Simulation summary

When InBiTeSe (space group #166) (superlattice, 2/2 stacking) is calculated with PET-OMAD-S+D3(BJ) (machine-learned potential) (remark: doubtful: it relaxed to a cell whose proportions differ from the given one's by over 8%), the volume is 27.8 Å³/atom.
When D023 titanium trialuminide is calculated with LDA, the volume is 14.9 Å³/atom.
We ran HSE on CsRbCu2SSe (space group #8) (superlattice, 2/2 stacking) and found that its volume is 34.4 Å³/atom.
When Ti6SnPb (space group #200) (superlattice, 1/1 stacking) is calculated with HSE03, the volume is 18.0 Å³/atom.
When orthorhombic lanthanum tantalate is calculated with HSE, the volume is 13.7 Å³/atom. In the lab, it shows a volume of 13.63 Å³/atom (diffraction).
We ran SevenNet-l3i5 (machine-learned potential) on antiperovskite Lu3AlC (space group Pm-3m) and found that its volume is 21.4 Å³/atom.
When MgZnSi (space group P42/mmc) (1 + 1 superlattice) is calculated with GGA-PBEsol, the volume is 18.7 Å³/atom.
When δ′-dititanium nitride is calculated with GGA-PBEsol, the volume is 12.3 Å³/atom. Measurements on it find a volume of 12.58 Å³/atom (diffraction).
We ran MACE-MPA-0 (machine-learned potential) on TiAg (space group #51) and found that its volume is 17.3 Å³/atom. As measured, TiAg (P4/mmm) has a volume of 17.17 Å³/atom (diffraction).
We ran GGA-PBEsol on KNaNbCl2Br4 (space group #12) (superlattice, 2/2 stacking) and found that its volume is 28.3 Å³/atom.
When CsRbBr2Cl4 (space group #166) (superlattice, 1/1 stacking) is calculated with GGA-PBEsol, the volume is 30.8 Å³/atom.
We ran GGA-PBEsol on VC (space group P63/mmc) and found that its volume is 9.1 Å³/atom. In experiments on VC (Fm-3m), the volume is 9.14 Å³/atom (diffraction).